{"formula": "rhombohedral Cs4MgAl6F24", "sg": "#166", "xc": "r2SCAN+rVV10", "modulus of rigidity [GPa]": 17, "elastic modulus (E) [GPa]": 46}
{"formula": "K4P2O6·4H2O", "sg": "Cc", "xc": "r2SCAN", "incompressibility [GPa]": 34}
{"formula": "trigonal Zr3C2", "sg": "#164", "case": "spin-unpolarized", "xc": "r2SCAN+rVV10", "V/N [Å^3/atom]": 15.6}
{"formula": "monoclinic titanium oxide sulfate", "sg": "#15", "xc": "r2SCAN", "modulus of rigidity [GPa]": 48, "elastic modulus (E) [GPa]": 117}
{"formula": "cubic AgZn4S4Cl", "sg": "#198", "xc": "r2SCAN+rVV10", "magnetic moment [μB per atom]": 0.00}
{"formula": "orthorhombic LuHf2IrGeAs", "sg": "#59", "xc": "r2SCAN", "V/N [Å^3/atom]": 19.8}
{"formula": "monoclinic Hf7O13(CO3)", "sg": "#4", "xc": "HSE06", "calculated bandgap energy [eV]": 5.82}
{"formula": "monoclinic BeAl2Si34C36", "sg": "#8", "xc": "HSE06", "calculated bandgap energy [eV]": 2.49}
{"formula": "cubic Y4Ge3", "sg": "#220", "xc": "r2SCAN", "incompressibility [GPa]": 71}
{"formula": "monoclinic KLa(O2)2", "sg": "#12", "xc": "HSE06", "calculated min. direct gap [eV]": 4.87}
{"formula": "cubic molybdic anhydride", "sg": "#198", "case": "(100) slab, on: anion", "xc": "r2SCAN+U", "energy of adsorption Ead of H bound to an anion [eV]": -0.97}
{"formula": "pucherite (bismuth vanadium tetraoxide)", "xc": "r2SCAN", "V/N [Å^3/atom]": 13.3, "experiment": "volume = 13.51 Å³/atom (diffraction)"}